- CrSSe [P2/m]: rev-vdW-DF2 (remark: doubtful) unit cell dimension a 5.417 Å, b 3.130 Å, lattice constant c 6.145 Å, ρ_calc 5.198 g/cm³, mean NN distance 2.343 Å, conventional-cell β 91.69 °
- InOF [Fddd], +1.5% biaxial strain in the (010) plane, other dimensions held: HSE06@PBE calculated band gap 2.62 eV
- CuBiO2 [P4mm]: SevenNet-l3i5 (machine-learned potential) formation energy per atom -0.73 eV per atom
- CoCrO3 [R32]: PBE ρ_calc 5.726 g/cm³, mean NN distance 1.938 Å, unit cell dimension a 4.886 Å, lattice constant c 13.37 Å, mean Co-site bond distance (CN = 6) 1.941 Å
- In3AlGa2P6 [P31m], (0001)-plane biaxial strain: -2%: PBE+D4 directionally averaged hole effective mass (harmonic mean) 0.260 m_0
- NaTa3O8 [Pmmn], +2.4% uniaxial deformation along [010], cell otherwise fixed: PBEsol (remark: doubtful) directionally averaged hole effective mass (harmonic mean) 2.598 m_0
- ScTaC2 [Fd-3m]: PBEsol formation energy per atom -0.77 eV per atom
- Pb2SnTiO6 [Amm2]: r2SCAN (remark: doubtful) directionally averaged hole effective mass (harmonic mean) 0.667 m_0
- MoVS2Se2 [P-6m2]: PBE+D3(BJ) volume per atom 17.9 Å³/atom
- TaNbP2 [Imm2], ε_biax = +1.5% in the (001) plane, all other strains zero: PBEsol E(ε) − E(0) 10.74 meV/atom, mean in-plane stress (negative in compression) 7.407 GPa
- γ′-tetracobalt nitride, without spin polarization: r2SCAN DOS within ~0.4 eV of EF 2.119 states/eV per atom
- tin diselenide [I-42d], lattice fixed to that of SnS2: PBEsol (remark: without LO-TO splitting) highest optical phonon frequency at Γ 250 cm-1
- Pb3Zr2O7 [I4/mmm]: MACE-MPA-0 (machine-learned potential) volume per atom 15.7 Å³/atom
- Ge2SSe [R-3m]: PW91 volume per atom 22.0 Å³/atom
- Ti2CdPb [Pmmm], (001)-plane biaxial strain: +0.75%: PET-OMAD-S (machine-learned potential) E(ε) − E(0) 0.971 meV/atom, mean in-plane stress (negative in compression) 1.058 GPa
- InGa2P3 [Imm2], (001)-plane biaxial strain: -1%: HSE06@PBE calculated band gap 2.11 eV
- monoclinic cobalt diantimonide: PET-OMat-S (machine-learned potential) ΔE relative to Pnnm -12.68 meV/atom
- SrAl2HfO6 [P4/mmm]: LDA me* 0.54 m_0
- tungsten(VI) oxide [P-421m]: PET-OMat-S (machine-learned potential) ΔE relative to P4/nmm 0.29 meV/atom
- GeSb2Se4, nanosheet, uniaxial strain of +2% in the sheet plane, transverse to the shortest primitive vector, no Poisson relaxation: rev-vdW-DF2 E(ε) − E(0) 2.117 meV/atom, uniaxial stress (tension positive) 1.656 N/m
- zinc blende aluminum phosphide [F-43m], (110)-plane biaxial strain: -1%: GW (G0W0 from PBE) calculated band gap 2.23 eV [experimental value: unstrained AlP (F-43m): band gap 2.45 eV (300 K)]
- Cu2NF [P-4m2]: LDA DOS within ~0.2 eV of EF 0.328 states/eV per atom, Fermi-surface average of vF 3.506 10⁵ m/s
- fcc iridium [Fm-3m], under 1.5 GPa: PBEsol calculated band gap 0.00 eV [experimental value: Ir (Fm-3m) at ambient pressure: band gap 0 eV (a metal, no gap)]
- Ge2CO2 [I-4m2], (001)-plane biaxial strain: -2%: PBE+D3(BJ) volume per atom 12.0 Å³/atom